Computed values

HSE06 hybrid DFT predicts that Cu3In (Pmmn) has an atomic volume of 14.3 A^3/atom.

SevenNet-l3i5 (machine-learned potential) predicts that LaTa2Sn2 (I4/mmm) has an atomic volume of 24.1 A^3/atom.

HSE06 hybrid DFT predicts that YLuNb2O8 (C2) (1 + 1 superlattice) has an atomic volume of 12.1 A^3/atom.

MACE-MPA-0 (machine-learned potential) predicts that TaRuCoAl (F-43m) has an atomic volume of 14.0 A^3/atom.

MACE-MPA-0 (machine-learned potential) gives Pb2Cd2S3Se (R3m) an atomic volume of 24.4 A^3/atom.

SevenNet-0 (machine-learned potential) gives Ca2LaGeN (P4/mmm) an atomic volume of 23.3 A^3/atom.

GGA-PBEsol predicts that chalcopyrite CuGaTe2 (I-42d) has an atomic volume of 26.8 A^3/atom.

HSE06 hybrid DFT predicts that InGaP2 (P3m1) (2 + 2 superlattice) has an atomic volume of 22.9 A^3/atom.

GGA-PBEsol predicts that HfLi2AgAuHg (Pc) (2 + 2 superlattice) has an atomic volume of 17.4 A^3/atom.

GGA-PBEsol predicts that PtAuAg2 (R-3m) (1 + 1 superlattice) has an atomic volume of 16.1 A^3/atom.

optB88-vdW predicts that TiRhCu4 (F-43m) has an atomic volume of 12.9 A^3/atom.

HSE06 hybrid DFT predicts that wurtzite GaP (P63mc) has an atomic volume of 20.3 A^3/atom. In experiments on GaP (F-43m), the volume is 20.24 Å³/atom (diffraction).

GGA-PBEsol predicts that Ba2ScBiN6 (P4/mmm) (1 + 1 superlattice) has an atomic volume of 15.8 A^3/atom.

OFR2 gives Ta4WRu3 (P4/mmm) an atomic volume of 15.8 A^3/atom.

GGA-PBEsol gives TiCo2P2 (P-3m1) an atomic volume of 12.6 A^3/atom.

GGA-PBEsol gives Au3InBiSb (Cmmm) (1 + 1 superlattice) an atomic volume of 23.3 A^3/atom.

r2SCAN meta-GGA gives AgAsS (Pnma) an atomic volume of 23.4 A^3/atom.

GGA-PBEsol predicts that HfNiAuAl (P-3m1) has an atomic volume of 16.0 A^3/atom.

r2SCAN meta-GGA gives PtMn2Ni2 (P4/m) (1 + 1 superlattice) an atomic volume of 13.0 A^3/atom.

B1WC predicts that wurtzite MgS (P63mc) has an atomic volume of 22.3 A^3/atom. Experiment gives MgS (Fm-3m) a volume of 17.61 Å³/atom (diffraction).

r2SCAN meta-GGA gives Ti3Ag3Pt2 (R-3m) (2 + 2 superlattice) an atomic volume of 16.5 A^3/atom.

DFT-LDA gives HfZrSn2S8 (P2/m) (1 + 1 superlattice) an atomic volume of 21.4 A^3/atom.

PET-MAD-S 1.6 (machine-learned potential) gives Hf2Au2InGa (R3m) (2 + 2 superlattice) an atomic volume of 21.1 A^3/atom.

PET-OMat-S (machine-learned potential) gives Ir4Co3Ni3 (Pmmn) (2 + 2 superlattice) an atomic volume of 12.4 A^3/atom.

GGA-PBEsol gives Sc2B (Fd-3m) an atomic volume of 20.2 A^3/atom.

GGA-PBEsol gives CuInSeS (Pmm2) (1 + 1 superlattice) an atomic volume of 22.4 A^3/atom.

r2SCAN meta-GGA predicts that LiLa2AuO2S2 (P-4m2) has an atomic volume of 18.0 A^3/atom.

r2SCAN meta-GGA predicts that Ba2La4FeCo (R3m) (2 + 2 superlattice) has an atomic volume of 36.7 A^3/atom.

DFT-LDA gives VTe2 (P-3m1) (remark: doubtful) an atomic volume of 22.7 A^3/atom. In experiments on VTe2 (C2/m), the volume is 24.47 Å³/atom (diffraction).

r2SCAN meta-GGA gives SrInBi2 (P4/mmm) an atomic volume of 31.3 A^3/atom.

HSE12s predicts that CaIrPtSi2 (P4/nmm) has an atomic volume of 16.8 A^3/atom.

PET-MAD-S 1.6+D3(BJ) (machine-learned potential) gives SiGeSe2S2 (P1) (1 + 1 superlattice) an atomic volume of 25.4 A^3/atom.